Calculated properties

- InAlN2 in P-4m2, #115, constrained to the GaAlN2 lattice: PET-MAD-S 1.6 (machine-learned potential) Voigt–Reuss–Hill shear modulus 74.66 GPa, Young's modulus (Voigt–Reuss–Hill average) 207.7 GPa, stiffness matrix element C11 468.4 GPa, stiffness matrix element C12 191.1 GPa, stiffness matrix element C13 296.6 GPa, stiffness matrix element C33 354.1 GPa
- PtHg in P4/mmm, #123: DFT-PBE density of electronic states g(E) within roughly 0.2 eV on either side of the Fermi level 0.281 states/eV per atom
- zinc-blende SnSi, (111)-plane biaxial strain: -1.5%: DFT-PBE calculated smallest valence-to-conduction band gap at the same k-point 0.756 eV
- BaFCl in P4/nmm, #129: GLLB-SC CBM effective mass 0.55 m0
- SnSSe in Cm, #8: DFT-HSE06 calculated smallest valence-to-conduction band gap at the same k-point 1.530 eV
- Pt3Rh in Cmmm: DFT-PBEsol ΔEf 0.0 eV per atom
- Hf3SiO8 in P2/m, at 10 GPa: GLLB-SC CBM effective mass 0.71 m0
- post-perovskite CaIrO3: SevenNet-0 (machine-learned potential) volume 12 Å³/atom [observed: volume 11.34 Å³/atom (diffraction)]